First-principles data

Within vdW-DF-cx, cesium manganese bromide (CsMnBr3) [P6_3/mmc] is found to have an E_form of -1.28 eV/atom.
Within vdW-DF-cx, KSb5S8 [Pc] is found to have a volume of 25.0 A^3/atom.
Experiment gives Rb2O (Fm-3m) a volume of 25.52 Å³/atom (diffraction). antifluorite Rb2O [Fm-3m] was studied in MS2, where its volume equals 25.2 A^3/atom.
When SbSBr (Pnma) is measured, the volume is 26.75 Å³/atom (diffraction). Within rVV10, SbSBr [Pnma] is found to have a volume of 27.6 A^3/atom.
In the lab, NiCl2 (R-3m) shows a = 3.483 Å (CdCl2 type). CdCl2-type nickel chloride was studied in BLYP (remark: it relaxed far from the starting structure), where its lattice constant a equals 3.579 Å and its lattice constant c equals 30.669 Å.
1:2 ordered perovskite barium magnesium tantalate was studied in revTPSS, where its E_form equals -3.08 eV/atom.
In the lab, YNi (Pnma) shows a volume of 20.34 Å³/atom (diffraction). FeB-type YNi [Pnma] was studied in r2SCAN+D4, where its volume equals 19.9 A^3/atom.
Experiment gives SrPbO3 (Pnma) a volume of 14.54 Å³/atom (diffraction). orthorhombic strontium plumbate was studied in rev-vdW-DF2, where its volume equals 15.1 A^3/atom.